Computed values

Q: What does DD-r2SCANH give for ordered Mg0.5Zn0.5Se (Pmma)?
A: The calculated lowest direct bandgap is 3.148 eV.

Task: estimate the DD-PBE0 result for AsSeCl (C2/m).
Answer: calculated lowest direct bandgap 1.977 eV

Task: estimate the hybrid DFT (HSE06) result for Cu2Ga2SeTe3 (C2) (-3.6% biaxial strain in the (001) plane).
Answer: calculated lowest direct bandgap 1.368 eV, strain energy per atom 20.60 meV atom⁻¹ and mean in-plane stress σ∥ (positive = tensile) -3.598 GPa

Task: estimate the CAM-B3LYP result for AgHg2AlSe4 (I-42m).
Answer: calculated lowest direct bandgap 3.311 eV

Task: estimate the DD-r2SCANH result for cubic double perovskite Ba2ScTaO6.
Answer: calculated lowest direct bandgap 5.540 eV
As measured, it has a band gap of 4.66 eV (powder, diffuse reflectance).

Q: What does HISS+SOC give for AlAsSiSe (P3m1) (-1% uniaxial strain along [11-20])?
A: The calculated lowest direct bandgap is 2.994 eV.

Q: What does hybrid DFT (HSE06) give for Ga2Al3P2As3 (R3m) (on the lattice of In2Al3P2As3)?
A: The calculated lowest direct bandgap is 1.619 eV.

Q: What does rSCAN give for Cs2NaRhF6 (Fm-3m)?
A: The calculated lowest direct bandgap is 2.453 eV.

Task: estimate the DFT (r2SCAN) result for Hg2Cd3S4Se (R3m).
Answer: calculated lowest direct bandgap 0.261 eV

Q: What does DFT (LDA) give for NaScS2 (P-3m1)?
A: The calculated lowest direct bandgap is 2.183 eV.

Task: estimate the GW (G₀W₀@r2SCAN) result for Cd2HgZnS4 (R3m) (+3% uniaxial strain along [1-100], other dimensions held).
Answer: calculated lowest direct bandgap 1.385 eV

Task: estimate the hybrid DFT (HSE06) result for Al3PAs2 (P3m1) (-1% uniaxial strain along [1-100]).
Answer: calculated lowest direct bandgap 3.038 eV

Task: estimate the hybrid DFT (HSE06) result for wurtzite InSb (+5.4% shear strain between [1-100] and [0001]) (remark: doubtful: the gap is so narrow that the bands may be crossed or inverted).
Answer: calculated lowest direct bandgap 0.191 eV
When unstrained InSb (zincblende, F-43m) is measured, the band gap is 0.17 eV (300 K).

Q: What does hybrid DFT (HSE06) give for In2Al3P3As2 (R3m) (on the lattice of In2Ga3P3As2)?
A: The calculated lowest direct bandgap is 1.835 eV.

Q: What does hybrid DFT (HSE06) give for BaS (R3m)?
A: The calculated lowest direct bandgap is 3.448 eV.
When BaS (NaCl type, Fm-3m) is measured, the smallest direct gap is 3.94 eV (single crystal, 2 K, direct gap at X point).

Task: estimate the TM result for alpha-PbO2-type GeO2 (Pbcn).
Answer: calculated lowest direct bandgap 2.335 eV
Measurements on GeO2 (rutile, P42/mnm) find a band gap of 4.68 eV.

Task: estimate the HSEsol result for KAgTe (P6_3/mmc).
Answer: calculated lowest direct bandgap 1.310 eV

Task: estimate the HSE06+D3(BJ) result for W2Mo2S7Se (P3m1) (+1.5% biaxial strain in the (0001) plane).
Answer: calculated lowest direct bandgap 1.623 eV, strain energy per atom 7.612 meV atom⁻¹ and mean in-plane stress σ∥ (positive = tensile) 4.679 GPa

Q: What does HISS give for Ga2AlBP4 (R3m)?
A: The calculated lowest direct bandgap is 2.056 eV.

Q: What does PBE0 give for GeSiN2O (Cm) (+0.5% biaxial strain in the (001) plane)?
A: The calculated lowest direct bandgap is 6.254 eV.

Task: estimate the revM06 result for Cs3TaTe2Po2 (Fmm2).
Answer: calculated lowest direct bandgap 3.506 eV

Q: What does DFT-PBEsol give for MgCd2HgSe4 (I-42m) (-2.4% biaxial strain in the (001) plane)?
A: The calculated lowest direct bandgap is 0.576 eV.

Q: What does N12-SX give for Al4N3P (P-43m) (+0.75% biaxial strain in the (001) plane)?
A: The calculated lowest direct bandgap is 0.640 eV.

Task: estimate the hybrid DFT (HSE06) result for BaSrPb4Te6 (C2/m) (-3.6% uniaxial strain along [010]).
Answer: calculated lowest direct bandgap 1.877 eV